DFT results

1. bismuth tantalate (I4<sub>1</sub>/a): DD-r2SCANH calculated smallest direct gap 5.372 eV [expt.: BiTaO4 (P-1): band gap = 3.06 eV (powder, UV-vis diffuse reflectance)]
2. LaPbSbO<sub>6</sub> (P312), at 10 GPa: evGW0@PBEsol calculated smallest direct gap 4.325 eV
3. AlBiSe<sub>3</sub> (C2/m): N12 calculated smallest direct gap 1.120 eV
4. Li2AgAsS4 (I-42m): PBEsol calculated smallest direct gap 1.592 eV
5. rocksalt calcium oxide (Fm-3m), +2% biaxial strain in the (110) plane, other dimensions held: BLYP+D3 calculated smallest direct gap 4.070 eV [expt.: unstrained CaO (NaCl structure, Fm-3m): smallest direct gap = 6.88 eV (2 K, at X)]
6. SrCaCu<sub>2</sub>As<sub>2</sub> (P-3m1): HSE06 (remark: doubtful) calculated smallest direct gap 1.036 eV
7. yavapaiite-type BaGeP<sub>2</sub>O<sub>8</sub> (C2/m): B1WC calculated smallest direct gap 6.415 eV
8. RbTlS<sub>5</sub> (Cm): WC calculated smallest direct gap 1.616 eV
9. RbLiCdO<sub>2</sub> (C2/m), +2% biaxial strain in the (001) plane: r2SCANh calculated smallest direct gap 2.441 eV
10. MgGeZn<sub>3</sub>O<sub>5</sub> (Imm2): HISS calculated smallest direct gap 2.135 eV
11. stannite-type CZTS, +1.5% uniaxial strain along [100]: HSE06 calculated smallest direct gap 1.119 eV
12. BeHg<sub>3</sub>S<sub>4</sub> (I-42m), -1% biaxial strain in the (001) plane: HSE06 calculated smallest direct gap 1.387 eV, E(ε) − E(0) 1.036 meV atom⁻¹, average in-plane stress (tensile positive) -0.748 GPa
13. rhombohedral antimony telluride (R-3m), +1.2% shear strain between [11-20] and [0001]: BEEF-vdW calculated smallest direct gap 0.249 eV
14. LaAlBr<sub>6</sub> (Fm-3m): evGW@r2SCAN calculated smallest direct gap 5.767 eV
15. Ca<sub>4</sub>SSe<sub>3</sub> (Cmmm), -2.4% biaxial strain in the (001) plane: DD-RSH-CAM calculated smallest direct gap 3.462 eV
16. Ag2TlBiCl6 (R3), +1% biaxial strain in the (0001) plane: DD-PBE0 calculated smallest direct gap 4.817 eV